Computed values

When a (110)-oriented tetragonal Ba$_5$AgZn$_4$ surface (space group P4/mmm) (5.7 Å film) is calculated with r2SCAN meta-GGA, the computed VBM–CBM gap is 0.00 eV. We ran PBEsol+DMFT on tetragonal ZrTiPd (space group P4/nmm) and found that its computed VBM–CBM gap is 0.00 eV. When a (100)-oriented orthorhombic La$_3$Cu surface (space group Pnma) (3.5 Å film) is calculated with HISS, the computed VBM–CBM gap is 0.00 eV. We ran HSE06 hybrid DFT on tetragonal LaLuAl$_2$O$_6$ (space group P4/mmm) and found that its computed VBM–CBM gap is 4.73 eV. We ran PBEsol+DMFT on a (110)-oriented tetragonal Mn$_2$Au$_3$Al surface (space group P4mm) (4.8 Å film) and found that its computed VBM–CBM gap is 0.00 eV. We ran HSE06 hybrid DFT on TiRh2Al (space group I4/mmm) and found that its computed VBM–CBM gap is 0.00 eV. When a two-dimensional (2D) nanosheet of tetragonal Hf$_3$Te$_2$ (space group I4/mmm) (3 layers) is calculated with HISS, the computed VBM–CBM gap is 0.00 eV. We ran sX-LDA on KTaN2 (space group I-42d) and found that its computed VBM–CBM gap is 3.09 eV. Experiment gives KTaN2 (Pbca) a band gap of 2.5 eV (powder, diffuse reflectance). We ran HSE12 on rhombohedral Hf$_3$N$_4$ (space group R$\bar{3}$m) and found that its computed VBM–CBM gap is 2.34 eV. As measured, Hf3N4 (cubic Th3P4 type, I-43d) has a band gap of 1.8 eV (nearly direct; spectroscopy combined with theory, soft X-ray spectroscopy). We ran WC on orthorhombic NbWMo$_2$Si$_2$Ge$_6$ (space group Imm2) and found that its computed VBM–CBM gap is 0.00 eV. When a (10$\bar{1}$0)-oriented hexagonal Mg$_3$PdGa$_2$Al$_3$ surface (space group P$\bar{6}$2m) (11.9 Å film) is calculated with HLE17, the computed VBM–CBM gap is 0.00 eV. We ran r²SCAN+D3(BJ) on a sheet of SnPt3S8 (space group P2/m) (2 layers) and found that its computed VBM–CBM gap is 1.41 eV.